Q: What does DFT-PBEsol give for rhombohedral Zn₃MgO₄ (R3m) (+1% strain applied along the [11̄00] axis)?
A: The cell volume per atom is 11.9 Å³ per atom.

Q: What does GFN1-xTB (tight binding) give for tetragonal NiSi₂ (nickel disilicide) (I4/mcm) (+2.4% (001) biaxial strain)?
A: The cell volume per atom is 14.8 Å³ per atom.
As measured, unstrained NiSi2 (Fm-3m) has a volume of 13.17 Å³/atom (diffraction).

Q: What does PET-OMAD-S (machine-learned potential) give for monoclinic Al₈YRb (C2/m)?
A: The cell volume per atom is 21.3 Å³ per atom.

Q: What does DFT-PBEsol give for rhombohedral Ag₆AsPS₆ (R3) (+2.4% strain applied along the [0001] axis)?
A: The cell volume per atom is 20.4 Å³ per atom.